Simulation summary

- Ga₂ZnP₄ in P2₁, no. 4: DFT-r2SCAN net magnetization 0.00 Bohr magnetons per atom
- SnAlSbO₆ in P312, no. 149: DFT-r2SCAN density 6.29 g/cm³, energy of cohesion 5.06 eV per atom
- spinel CuTi2S4 in Fd-3m: DFT-PBEsol ΔH_f -1.23 eV per atom
- Ca4Ga2As2S3 in R3m: DFT-r2SCAN ΔH_f -1.62 eV per atom
- BaSbSe₂F in P2₁/m, no. 11: r²SCAN+rVV10 volume per atom 26.2 Å3/atom; vs measured: BaSbSe2F (P-1): volume 26.88 Å³/atom (293 K, diffraction)
- NaAsSe₂ in Pm, no. 6: r²SCAN+rVV10 ΔH_f -0.62 eV per atom
- ZrHfSr₂O₆ in P2₁/m, no. 11: DFT-r2SCAN net magnetization 0.00 Bohr magnetons per atom
- Ti₃Ba₈SiS₁₆ in Pm, no. 6: r²SCAN with independent particles and HSE06's gap, where absorption reaches 1 per μm photon energy at α = 1 × 10⁴ cm⁻¹ 3.23 eV